DFT results

We ran HSE06 on GaNiSc (space group #74) and found that its average DOS within approximately ±0.4 eV of the Fermi level is 0.446 states/eV per atom.
We ran PBEsol on TiHf$_2$N$_2$ (space group #12) (remark: without LO-TO splitting) and found that its highest phonon wavenumber at q = 0 (without LO–TO splitting) is 612 cm-1.
We ran PET-OMat-S (machine-learned potential) on NbTi(110) surface (space group #129) (d$_{slab}$ = 4.6 Å) and found that its surface energy is 1.72 J m-2.
We ran PBEsol on AgY$_2$Se(110) surface (space group #63) (d$_{slab}$ = 3.9 Å) and found that its surface energy is 1.20 J m-2.
We ran HISS+SOC on AgPSe(100) surface (space group #62) (d$_{slab}$ = 18.4 Å) (remark: doubtful) and found that its calculated band-gap energy is 0.26 eV.
We ran HSE06 on a (11-20) film of Co2NiSi3 (about 8 Å thick ({110} on the underlying cubic axes), with Pd for the outermost Co) and found that its work function φ is 4.87 eV.
We ran TASK on the (11-20) surface of PdZnF6 (space group R-3) (12.5 Å film) and found that its electron affinity (EA) is 7.86 eV.
We ran PBE0 on Li$_2$Rb$_3$CsSb$_2$ (space group #6) (remark: doubtful: it includes the strain energy of another functional's geometry) and found that its ΔH$_{mix}$ relative to Cs$_2$LiSb (Cmcm) and Rb$_2$LiSb (Cmcm) is 2.404 meV atom⁻¹.
We ran MS0 on a neutral missing rubidium atom (v$_{Rb}$) in RbHS (space group #63) (simulation box of 24 atoms) and found that its net μ$_{spin}$ per cell is 0.999 μB and its maximum local spin moment is 0.086 μB.
We ran PBEsol on Ir$_2$La (space group #227) and found that its enthalpy of formation is -0.68 eV per atom.
We ran HSE06 on TiBaO$_3$ (space group #20) and found that its calculated largest eigenvalue gap in the neighborhood of the Fermi level is 3.608 eV and its calculated gap between the highest occupied and lowest unoccupied levels is 3.608 eV. Experiment gives TiBaO3 (perovskite, P4mm) a band gap of 3.3 eV (approximate).
When ReTaSi(10$\bar{1}$0) surface (space group #189) (d$_{slab}$ = 5.9 Å) is calculated with r²SCAN, the calculated band-gap energy is 0.00 eV. As measured, bulk ReTaSi (Ima2) has a band gap of 0 eV (a metal, no gap).